DFT-HSE06 run on monoclinic Ge1 O5 Ru1 Sr1 (No. 15) finished: calculated Eg = 2.0 eV
r2SCAN+DMFT at 600 K with a fixed double counting run on hexagonal Fe3 Hf1 Nb1 Rh1 (No. 186) finished: relative DMFT spectral weight of the magnetic ions at the poorer gap edge (taken as 0 for no gap or a gap set by a wide band) = 0.00 %
r2SCAN+U run on hexagonal O1 V1 (No. 194) finished: V/N = 10 Å³ per atom [measured: O1 V1 (Fm-3m): volume = 8.74 Å³/atom (diffraction)]
r2SCAN+rVV10 run on tetragonal Bi2 O7 W1 (No. 107) finished: magnetic moment per atom = 0.0 μB per atom
DFT-r2SCAN run on hexagonal Ba1 N4 Ti2 Zn1 (No. 182) finished: formation energy = -1.3 eV/atom
DFT-r2SCAN run on monoclinic Hf4 Mg4 N11 V3 (No. 12) finished: bulk modulus = 219 GPa
DFT-r2SCAN run on Mn3Ga2Ge (Amm2) finished: modulus of elasticity in shear = 58 GPa, modulus of elasticity in tension = 140 GPa
r2SCAN+rVV10 run on rhombohedral As1 Mg3 P2 Y1 (No. 166) finished: formation energy = -1.1 eV/atom
DFT-r2SCAN run on orthorhombic Lu1 Mn4 Si3 (No. 63) finished: crystal density = 7.14 g/cm³, energy relative to competing phases = 93 meV atom⁻¹, energy of cohesion = 4.33 eV/atom, electronic DOS g(EF) = 0.47 per eV per atom
DFT-HSE06 run on HfSnSe3 (R-3) finished: calculated lowest direct bandgap = 1.62 eV, calculated electronic band gap Eg with SOC included = 0.96 eV
DFT-r2SCAN run on orthorhombic Al1 H4 Li1 (No. 30) finished: first-step weight loss due to H2 release = 5.31 %
DFT-r2SCAN run on orthorhombic Pt1 Sc1 Zn2 (No. 59) finished: V/N = 16 Å³ per atom